Calculated properties

compound, symmetry, method, volume [Å³ per atom], experiment
In1 N1, -, r²SCAN, 16, volume = 15.39 Å³/atom (diffraction)
Bi1 F3 In2 O3, Pca2₁, r²SCAN, 13, -
N12 Nb7 Ti1, Pm, r²SCAN, 10, -
TlGa2(BO3)3, Cc, r²SCAN+rVV10, 9, -
Be4 Mg3 Te7, P3m1, r²SCAN+rVV10, 25, -
K4 Pd1 S4 Zn1, Pccm, r²SCAN, 26, -
B1 Be2 Ge1 N5 Si1, C2, r²SCAN, 8, -
Th5InAs4, R-3m, r²SCAN, 28, -